* Ga$_2$Te$_5$ in I4/m, tetragonal, +2.25% strain applied along the [100] axis: PBEsol calculated direct band gap 0.777 eV; vs lab value: Ga2Te5 (I4/m): smallest direct gap 1.36 eV (film, optical absorption corrected for scattering)
* In2AlP2As in I-4m2: M06-SX calculated direct band gap 1.825 eV
* Al2NP in Pmc21, at 4 GPa: HSE06 calculated direct band gap 1.640 eV
* ordered Sc$_{0.25}$Ga$_{0.5}$Al$_{0.25}$N in Amm2, orthorhombic: HSE06 calculated direct band gap 3.881 eV
* InAl4N5 in R-3m, -1.6% biaxial strain in the (0001) plane: mTASK calculated direct band gap 4.459 eV; vs lab value: Al0.8In0.2N (alloy, P63mc): band gap 4.24 eV (film, along c, 300 K, spectroscopic ellipsometry)
* B-V2O5 in C2/c, +3% shear strain between [001] and [010]: r2SCAN calculated direct band gap 1.817 eV; vs lab value: unstrained V2O5 (Pmmn): smallest direct gap 2.3 eV (powder, diffuse reflectance)
* ordered Mg$_{0.75}$Zn$_{0.25}$O in P3m1, trigonal: WC calculated direct band gap 2.071 eV
* ordered Cd$_{0.75}$Zn$_{0.25}$Se$_{0.75}$Te$_{0.25}$ in Pm, monoclinic, -0.8% biaxial strain parallel to (010): HSE06 calculated direct band gap 1.625 eV, E(ε) − E(0) 0.887 meV per atom, mean biaxial stress (tension positive) -0.611 GPa